According to HSE06 hybrid DFT, intermetallic TaNbAu3 (Cmcm) has a DOS within ~0.2 eV of EF of 0.492 states/eV per atom.

Measurements on CsLiSO4 (Pnma) find a volume of 16.25 Å³/atom (diffraction). At the HSE06 hybrid DFT level, CsLiSO4 (F-43m) shows a volume per atom of 17.0 Å^3/atom.

According to DFT (PBEsol), the magnesium hafnium oxide MgHfO3 (R32) (remark: without LO-TO splitting) has a maximum zone-center phonon frequency (no LO-TO splitting) of 752 cm⁻¹.

In the lab, unstrained ZnV2O6 (C2/m) shows a smallest direct gap of 2.6 eV (powder, diffuse reflectance). According to optB86b-vdW, ZnV2O6 (C2) (+1.5% biaxial strain in the (100) plane, other dimensions held) has a calculated minimum direct band gap of 2.576 eV.

According to r2SCAN meta-GGA, intermetallic Ag8Al (I4/mmm) has a DOS within ~0.2 eV of EF of 0.262 states/eV per atom.

According to PET-OMat-S (machine-learned potential), Zr4Fe2Pt2Bi3Sb (C2) has a G_Hill of 59.18 GPa, a VRH-averaged elastic modulus E of 153.4 GPa, a ν (Hill average) of 0.296, an aggregate compressional wave velocity VP of 4.419 km s⁻¹, a S-wave velocity of the polycrystalline material of 2.380 km s⁻¹ and a θD^el of 284.9 K.

At the DFT-LDA level, the cobalt copper nitride Co3CuN (Pm-3m) shows a volume per atom of 9.8 Å^3/atom.

According to PET-OMat-S (machine-learned potential), the hafnium tin oxide HfSnO4 (Pmmm) has a lattice thermal conductivity (κxx + κyy + κzz)/3 at 300 K of 20.84 W/m-K and a lattice thermal conductivity (κxx + κyy + κzz)/3 at 300 K with one isotope per element of 21.26 W/m-K.

According to DFT (PBEsol), GaAl3P2Bi2 (R3m) (remark: without LO-TO splitting) has a maximum zone-center phonon frequency (no LO-TO splitting) of 413 cm⁻¹.

At the ωB97X level, HfOTe (P4/nmm) shows a volume per atom of 20.4 Å^3/atom.

At the HSE06 hybrid DFT level, InBPSb (Pmm2) shows a volume per atom of 21.3 Å^3/atom.

According to DFT (PBEsol), Ag2InGaSe2Te2 (C2) ((001) in-plane biaxial strain of +2%) has a lowest optical-branch frequency at the BZ center (negative for an imaginary mode) of 27.20 cm⁻¹.